Calculated properties

## 8H-SiC in P63mc
r2SCAN results
theoretical band-gap energy: 2.14 eV
measured: band gap = 2.8 eV (8-layer polytype, optical)

## Hf₃VCN₃ in Amm2
LDA results
mean density of states in a window of roughly ±0.2 eV centred on E_F: 0.431 states/eV per atom
degree of spin polarisation around E_F: 3.15 %
maximum spin magnetic moment on a single atom: 0.185 μB

## AsP, 2D sheet
PBEsol results
electron affinity χ: 3.98 eV

## InGaAs2 in P3m1, -1.6% biaxial strain in the (0001) plane
PBEsol results
remark: without LO-TO splitting
highest Γ-point phonon frequency: 256 1/cm

## ordered Sn₁.₅Ge₀.₅C in I4̄m2, -0.75% [110] uniaxial strain
PBE results
mean transverse strain ε_trans: 0.242 %

## ordered Sr₀.₅Ca₀.₅HfO₃ in Cmmm
PBE results
lowest optical-branch frequency at the BZ center (negative for an imaginary mode): -92.45 1/cm

## gadolinium orthotantalate in P2/c, +3% isotropic strain within the (100) plane
PBEsol results
average volume per atom: 12.9 Å³ per atom
measured: unstrained GdTaO4 (P2/c): volume = 12.61 Å³/atom (diffraction)

## Zn₆S₃Te₂Se in P31m
PET-OMAD-S (machine-learned potential) results
bulk elastic modulus: 62 GPa